Calculated properties

[LAK] full-Heusler Cu2MnIn: spin moment of Mn = 4.13 μB
[DFT (LDA)] B2 ScPt in #221: volume = 16.8 Å³ per atom; vs measured: volume 17.45 Å³/atom (diffraction)
[r2SCANh] chalcopyrite CdGeP2 in #122: volume = 22.3 Å³ per atom; vs measured: volume 22.15 Å³/atom (diffraction)
[DFT-r2SCAN] akimotoite (MgSiO3) in R-3: volume = 8.8 Å³ per atom; vs measured: volume 8.75 Å³/atom (diffraction)